First-principles data

ordered In₀.₇₅Ga₀.₂₅P (Cmmm, no. 65) by DFT (PBEsol) -> formation energy -0.02 eV atom⁻¹
Au (Im-3m) by PET-OMat-S (machine-learned potential) -> elastic modulus C11 139.2 GPa, elastic modulus C12 140.6 GPa, elastic modulus C44 44.52 GPa
titanium tungsten oxide (TiWO₅) (Amm2, no. 38), +4.5% uniaxial deformation along [001] by DFT (PBE) -> cell volume per atom 13.5 Å3/atom
WMoSe3Te (P3m1), -2.4% uniaxial strain along [0001] by PET-OMAD-S+D3(BJ) (machine-learned potential) -> cell volume per atom 19.4 Å3/atom
MgSnH3 (Cmcm), at 4 GPa by DFT (PBEsol) -> maximum first-shell Sn–neighbour separation r_max 2.434 Å, volume strain ε_V -8.292 %
ordered Si₃.₅Ge₁.₅C₂ (R3m, no. 160) by DFT (PBEsol) -> calculated electronic band gap 0.00 eV
titanium tantalum silicide (Ti₃TaSi₄) (Pmmm, no. 47) by SCAN -> DOS within ~0.2 eV of E_F 0.525 states/eV per atom
bismuth niobate (BiNbO₄) (Cmmm, no. 65) by DFT (PBEsol) -> calculated electronic band gap 1.34 eV [measured: BiNbO4 (phase not stated): band gap 2.6 eV]
zirconium titanium molybdenum nitride (ZrTi₃MoN₅) (R3m, no. 160), under biaxial strain of -1.6% in the (0001) plane by DFT (PBEsol) -> lattice strain Δd/d_0 of the (0001) planes 1.394 %
tin lead oxide (Sn₃PbO₄), sheet, uniaxially strained in-plane by +1.6%, normal to a shortest lattice vector by rSCAN (remark: doubtful) -> IP 5.73 eV
A15 Ta3Si (Pm-3n), -1.5% uniaxial strain along [110] by DFT (PBE) -> DOS within ~0.2 eV of E_F 1.061 states/eV per atom, energy relative to the unstrained structure 2.233 meV atom⁻¹, tension-positive uniaxial stress -2.946 GPa
ordered NiGe₀.₂₅Si₀.₇₅ (R3, no. 146), under biaxial strain of -2.4% in the (0001) plane by DFT (PBEsol) -> DOS within ~0.2 eV of E_F 0.387 states/eV per atom, energy relative to the unstrained structure 11.83 meV atom⁻¹, average in-plane stress (tensile positive) -6.766 GPa
ordered GaP₀.₅Sb₀.₂₅As₀.₂₅ (Cm, no. 8), under biaxial strain of -2.4% in the (001) plane by GFN1-xTB (tight binding) -> energy relative to the unstrained structure 10.00 meV atom⁻¹, average in-plane stress (tensile positive) -2.831 GPa
rock-salt YbSe (Fm-3m) by DFT (PBE) -> static ε_r 12.4
rock-salt sodium fluoride by DFT (PBEsol) -> ⟨ε_∞⟩ 1.895, n_avg (long-wavelength limit, mean over directions) 1.377, birefringence (n_e − n_o) 0.000 [measured: electronic permittivity 1.7 (square of refractive index), refractive index 1.3258 (NaCl structure, at 589 nm, 298 K)]
ordered Si₂.₂₅Ge₀.₇₅N₄ (P1, no. 1), -1.5% (100) biaxial strain, out-of-plane dimension fixed by PET-OMat-S (machine-learned potential) -> energy relative to the unstrained structure 7.939 meV atom⁻¹, average in-plane stress (tensile positive) -7.794 GPa
boron phosphide (BP) (Fm3̄m, no. 225) by DFT (PBE) -> theoretical density 3.434 g/cm³, average nearest-neighbor distance 2.162 Å, cell length a 4.323 Å, min. NN distance for B 2.162 Å [measured: BP (zincblende, F-43m): density 2.94 g/cm³]
B2 LiPd by DFT (PBEsol) -> theoretical density 7.292 g/cm³, average nearest-neighbor distance 2.559 Å, cell length a 2.955 Å, mean bond length between the Li site and its 8 nearest neighbours 2.559 Å [measured: a = 2.977 Å (diffraction)]
ordered Rb₀.₅Li₀.₅Au (P4/mmm, no. 123), at p = 4 GPa by PBE+D3(BJ) (remark: doubtful) -> avg. Fermi velocity v_F 5.870 10⁵ m/s
intermetallic FeIr₂Sn₃ (Cmmm, no. 65) by DFT (PBE) -> DOS within ~0.2 eV of E_F 0.869 states/eV per atom, degree of spin polarisation around E_F -35.35 %, maximum site-projected spin moment 2.331 Bohr magnetons
HgBiO2 (R-3m) by PBE+D3(BJ) -> formation energy -0.63 eV atom⁻¹
ordered In₀.₅Ga₀.₅P₀.₅As₀.₅ (R3m, no. 160) by DFT (LDA) -> cell volume per atom 23.6 Å3/atom
ordered Ge₁.₅Si₁.₅N₄ (R3, no. 146), under biaxial strain of -3% in the (0001) plane by GLLB-SC (remark: doubtful) -> direction-averaged hole mass m_h (harmonic mean) 1.522 m0
SnPbSTe (C2/m, no. 12), +1% uniaxial deformation along [010] by DFT (PBE) -> energy relative to the unstrained structure 0.490 meV atom⁻¹, tension-positive uniaxial stress 0.529 GPa